{"compound": "zirconium nitride", "space_group": "No. 194", "system": "Bi_Zr defect, substitution level 1/18", "method": "DFT-PBEsol", "ΔE_sub [eV]": 6.71}
{"compound": "SnSi2", "space_group": "Imma", "system": "(100) surface, 6.1 Å film, hydrogen-capped", "method": "DFT-PBEsol", "ionization potential [eV]": 4.61}
{"compound": "Sc2Ge2Te5", "space_group": "No. 164", "system": "As_Te defect (next to 6 Ge), substitution level 1/20", "method": "rev-vdW-DF2", "calculated widest DOS gap near the Fermi level E_F [eV]": 0.532, "calculated HOMO-LUMO gap [eV]": 0.000}
{"compound": "FeCoB(110) surface", "space_group": "No. 69", "system": "t_film = 7.1 Å", "method": "r²SCAN+rVV10", "remark": "doubtful: it includes the strain energy of another functional's geometry", "surface energy per unit area [J m⁻²]": 2.95}
{"compound": "BiSbSeTe2", "space_group": "No. 160", "system": "2D sheet, number of layers: 2", "method": "PBE+D3(BJ)", "average nearest-neighbour interatomic distance [angstrom]": 2.980, "geometric thickness (center to center of the outermost atoms) [angstrom]": 17.20, "average interlayer spacing [angstrom]": 9.852}
{"compound": "InAl3As4", "space_group": "P-4m2", "system": "neutral Al-on-As antisite (next to 2 Al and 2 In), 32-atom cell", "method": "DFT (LDA)", "remark": "doubtful", "net magnetic moment of the simulation cell (spin only) [μB]": 0.002}
{"compound": "ordered NiSe0.5S0.5", "space_group": "No. 187", "method": "SevenNet-0 (machine-learned potential)", "ΔH_f [eV atom⁻¹]": -0.26}
{"compound": "niobium diselenide", "space_group": "No. 194", "system": "2D sheet, number of layers: 4", "method": "PBE+D3(BJ)", "work function Φ [eV]": 5.57, "observed": "NbSe2 (P63/mmc): work function = 5.9 eV"}
{"compound": "ZrHfO4", "space_group": "I-4m2", "method": "MACE-MPA-0 (machine-learned potential)", "cell volume per atom [A^3/atom]": 14.6}
{"compound": "InGaN2", "space_group": "P3m1", "system": "(11-20) surface, 5.0 Å film", "method": "revPBE+D3(BJ)", "calculated lowest direct band-gap energy E_dir [eV]": 0.695, "observed": "In0.5Ga0.5N (alloy, wurtzite, P63mc): band gap = 1.75 eV (film, 295 K, optical absorption)"}
{"compound": "AlBN2", "space_group": "Cm", "method": "DFT-PBE", "remark": "doubtful: it includes the strain energy of another functional's geometry", "ΔH_f [eV atom⁻¹]": -1.02}
{"compound": "Ge2CO2", "space_group": "I-4m2", "system": "sheet, 2 layers", "method": "PBE+D3(BJ)", "cleavage energy [J m⁻²]": 0.38}
{"compound": "TiPBr", "space_group": "No. 156", "method": "r²SCAN+D3(BJ)", "cell volume per atom [A^3/atom]": 21.8}
{"compound": "ZrRuNiSi2", "space_group": "No. 119", "method": "DFT-PBE", "unit-cell edge length a [angstrom]": 3.837, "unit-cell parameter c [angstrom]": 9.981, "density [g/cm³]": 6.941, "average nearest-neighbour interatomic distance [angstrom]": 2.456, "shortest nearest-neighbor distance [angstrom]": 2.332}
{"compound": "KNa2AuO2", "space_group": "No. 58", "system": "V_O^{0} defect, 24-atom supercell, elemental reference states", "method": "DFT-PBE", "remark": "doubtful", "energy of formation [eV]": 3.36}
{"compound": "ordered GeSe0.5S0.5", "system": "2D sheet", "method": "DFT-PBEsol", "remark": "doubtful: it includes the strain energy of another functional's geometry", "mixing enthalpy ΔH_mix with respect to GeSe and GeS in the same 2D structure [meV atom⁻¹]": 5.200}
{"compound": "InAl2PAs2(100) surface", "space_group": "No. 119", "system": "t_film = 6.1 Å", "method": "revTPSS", "remark": "doubtful: it includes the strain energy of another functional's geometry", "surface energy per unit area [J m⁻²]": 0.73}
{"compound": "nickel(II) sulfide(101) surface", "space_group": "No. 131", "system": "t_film = 5.7 Å", "method": "DFT-PBEsol", "average nearest-neighbour interatomic distance [angstrom]": 2.124, "slab thickness between the outermost nuclei [angstrom]": 3.545, "shortest nearest-neighbor distance [angstrom]": 2.096}
{"compound": "La3YO6", "space_group": "No. 156", "system": "As_O defect (site 4 of 6), substitution level 1/18", "method": "DFT-PBEsol", "ΔE_sub [eV]": 6.74}
{"compound": "Ti4W2NbMoSi8", "space_group": "No. 38", "method": "LAK", "calculated E_gap [eV]": 0.00}
{"compound": "yttrium orthovanadate", "space_group": "No. 141", "method": "hybrid DFT (HSE06)", "calculated E_gap [eV]": 4.50, "observed": "optical gap = 4.0 eV (approximate absorption edge)"}
{"compound": "ScInN2", "space_group": "Pmmn", "method": "WC", "electron effective mass m* [m_0]": 0.80}
{"compound": "CdI2-type MgI2", "space_group": "P-3m1", "system": "S substituting for I, 1 in 18", "method": "PBE+D3(BJ)", "net magnetic moment of the simulation cell (spin only) [μB]": 0.998, "largest single-site spin moment (m_max) [μB]": 0.384}
{"compound": "orthorhombic tridymite (SiO2)", "space_group": "C2221", "method": "non-SCC DFTB (tight binding)", "cell volume per atom [A^3/atom]": 13.9, "observed": "volume = 15.08 Å³/atom (diffraction)"}